Computed values

Task: estimate the optPBE-vdW result for the hafnium zirconium nickel silicide HfZrNi4Si4 (space group Cmme) (2 + 2 superlattice).
Answer: density of states within about 0.4 eV of the Fermi energy 0.588 states/eV per atom

Q: What does DFT (PBEsol) give for ZrTiSi (space group Pma2) (2 + 2 superlattice)?
A: The elastic Debye temperature θ_D is 404.9 K.

Q: What does sX-LDA give for InSeS (space group C2/m)?
A: The computed E_gap is 1.05 eV.

Task: estimate the DFT (r2SCAN) result for ZrNi2Si2 (space group I4/mmm).
Answer: unit-cell parameter a 3.753 Å, unit-cell parameter c 9.634 Å, density 6.482 g cm⁻³, mean nearest-neighbor separation 2.381 Å and average bond length from Si to its 5 closest atoms 2.267 Å
In experiments on it, a = 3.75, c = 9.68 Å (diffraction).

Task: estimate the HISS+SOC result for a 2D slab of Co2AsTe2 (two layers, parallel, Te over Co) (remark: doubtful).
Answer: WF 5.28 eV

Task: estimate the r²SCAN+D3(BJ) result for Cu3Sn (space group I4/mmm) (remark: doubtful: it includes the strain energy of another functional's geometry).
Answer: ΔE_f 0.05 eV per atom
Measurements on Cu3Sn (ε) find a formation enthalpy of -31 kJ/mol (298 K).

Q: What does HSEsol+SOC give for CrB-type YGe (space group Cmcm)?
A: The density of states within about 0.4 eV of the Fermi energy is 0.389 states/eV per atom.

Task: estimate the DFT (r2SCAN) result for the cesium rubidium magnesium antimonide CsRbMg2Sb2 (space group P4mm).
Answer: ΔE_f -0.74 eV per atom

Task: estimate the DFT (PBEsol) result for the samarium cobalt silicide SmCoSi (space group P4/nmm).
Answer: magnetization M 2.02 μ_B/atom

Q: What does hybrid DFT (HSE06) give for TaRh2Ni intermetallic (space group Amm2) (remark: doubtful: the average over energy may be far from the value at the Fermi level itself, and can even change the other way)?
A: The density of states within about 0.4 eV of the Fermi energy is 0.541 states/eV per atom.

Q: What does r²SCAN-L give for A15 Mo3Ge (space group Pm-3n) (remark: doubtful: it includes the strain energy of another functional's geometry)?
A: The ΔE_f is -0.12 eV per atom.
In the lab, it shows a formation enthalpy of -21 kJ/mol.

Task: estimate the DFT (r2SCAN) result for BaSrCa4SeTe5 (space group Cm) (1 + 1 superlattice).
Answer: mean atomic volume 34.2 Å³/atom

Q: What does rSCAN give for BaZnO2 (space group R-3m)?
A: The mean atomic volume is 22.4 Å³/atom.
Measurements on BaZnO2 (P3121) find a volume of 16.84 Å³/atom (diffraction).

Task: estimate the SCAN+rVV10 result for Ta4Mn3Fe intermetallic (space group Pmmm).
Answer: magnetization M 0.12 μ_B/atom

Task: estimate the hybrid DFT (HSE06) result for Zn4Ga2MgAl intermetallic (space group C2/m) (1 + 1 superlattice).
Answer: density of states within about 0.4 eV of the Fermi energy 0.261 states/eV per atom

Q: What does DFT (r2SCAN) give for Rh2Ag (space group P-3m1)?
A: The mean atomic volume is 14.8 Å³/atom.

Q: What does rVV10 give for the hafnium vanadium selenide HfVSe4 (space group P-3m1)?
A: The unit-cell parameter a is 3.653 Å, the unit-cell parameter c is 12.13 Å, the density is 6.461 g cm⁻³, the mean nearest-neighbor separation is 2.623 Å and the average bond length from Se to its 3 closest atoms is 2.623 Å.

Task: estimate the hybrid DFT (HSE06) result for Hf4Fe3Ir (space group P4/mmm).
Answer: density of states within about 0.4 eV of the Fermi energy 0.503 states/eV per atom, spin polarisation near the Fermi level -2.48 % and highest spin moment of any atom 2.680 μ_B

Task: estimate the DFT (r2SCAN) result for the rubidium gold carbide RbAuC2 (space group P4/mmm) (remark: doubtful: two programs disagree under PBEsol).
Answer: optical reflectivity at a wavelength of 589 nm 16.46 %, 589 nm refractive index 2.365 and optical constant k at λ = 589 nm 0.001

Task: estimate the DFT (PBEsol) result for VGeO2 (space group R-3m).
Answer: density of states within about 0.4 eV of the Fermi energy 0.623 states/eV per atom and highest spin moment of any atom 0.000 μ_B

Q: What does r²SCAN+SOC give for Ca2Cu3Ga intermetallic (space group R-3m)?
A: The density of states within about 0.4 eV of the Fermi energy is 0.471 states/eV per atom.

Task: estimate the DFT (PBEsol) result for Fe2NiAl intermetallic (space group F-43m).
Answer: mean atomic volume 11.3 Å³/atom

Task: estimate the DFT (PBEsol) result for the lanthanum zinc silicide LaZnSi (space group I41md).
Answer: density of states within about 0.4 eV of the Fermi energy 0.648 states/eV per atom

Task: estimate the hybrid DFT (HSE06) result for GdVO4 (gadolinium orthovanadate) (space group I41/amd).
Answer: magnetization M 1.17 μ_B/atom